{"formula": "Au2S", "sg": "Pn-3m, #224", "case": "under biaxial strain of -1% in the (001) plane", "xc": "PBEsol", "volume [Å³ per atom]": 23.9, "observed": "unstrained Au2S (Pn-3m): volume = 21.09 Å³/atom (diffraction)"}
{"formula": "K3LiI4", "sg": "Pm-3m, #221", "xc": "PBE+D3(BJ)", "formation energy [eV per atom]": -1.67}
{"formula": "cubic CdS", "sg": "F-43m, #216", "case": "under uniaxial strain of +3.6% in the [111] direction, other dimensions fixed", "xc": "HSE06@PBE", "calculated band gap [eV]": 1.87, "observed": "unstrained CdS (sphalerite, F-43m): band gap = 2.42 eV (298 K)"}
{"formula": "zincblende SiGe", "case": "1 GPa", "xc": "optB86b-vdW", "volume [Å³ per atom]": 21.3}
{"formula": "w-AlN", "case": "-1.2% uniaxial strain parallel to [1-100]", "xc": "MACE-MPA-0+D3(BJ) (machine-learned potential)", "energy relative to the unstrained cell [meV/atom]": 1.444, "uniaxial stress, positive in tension [GPa]": -3.697}
{"formula": "Ir2GeSi", "sg": "Fm-3m, #225", "xc": "PBEsol", "remark": "doubtful: the cell is unstable against strain in DFT", "elastic constant C11 [GPa]": 47.61, "elastic constant C12 [GPa]": 345.8, "elastic constant C44 [GPa]": 64.53}
{"formula": "BeZnSe2", "sg": "R3m, #160", "case": "under biaxial strain of +1.5% in the (0001) plane", "xc": "PBEsol", "remark": "doubtful", "lattice thermal conductivity along the c axis at 300 K [W/(m K)]": 17.76}
{"formula": "AlB2-type HfB2", "xc": "PET-MAD-S 1.6 (machine-learned potential)", "volume [Å³ per atom]": 9.8, "observed": "volume = 9.90 Å³/atom (diffraction)"}
{"formula": "rocksalt BaS", "sg": "Fm-3m, #225", "case": "under biaxial strain of -0.5% in the (001) plane", "xc": "GW (G₀W₀@PBE)", "calculated smallest direct gap [eV]": 3.675, "observed": "unstrained BaS (NaCl type, Fm-3m): smallest direct gap = 3.94 eV (single crystal, 2 K, direct gap at X point)"}
{"formula": "Cu3Au-type Pd3Pb", "xc": "PBEsol", "elastic constant C44 [GPa]": 69.21, "Poisson's ratio (Hill average)": 0.346, "longitudinal speed of sound in a polycrystal [km/s]": 4.191, "transverse speed of sound in a polycrystal [km/s]": 2.035, "elastic Debye temperature [K]": 267.7}
{"formula": "Cs2HgO2", "sg": "I4/mmm", "xc": "PBEsol", "volume [Å³ per atom]": 27.5, "observed": "volume = 27.46 Å³/atom (diffraction)"}
{"formula": "beta-Sn", "xc": "PET-OMAD-S (machine-learned potential)", "remark": "without LO-TO splitting", "highest zone-center phonon [cm⁻¹]": 130, "observed": "highest zone-centre phonon = 126.6 cm⁻¹ (β-Sn, Γ5 mode, zero-pressure value of fit to pressure data, Raman spectroscopy)"}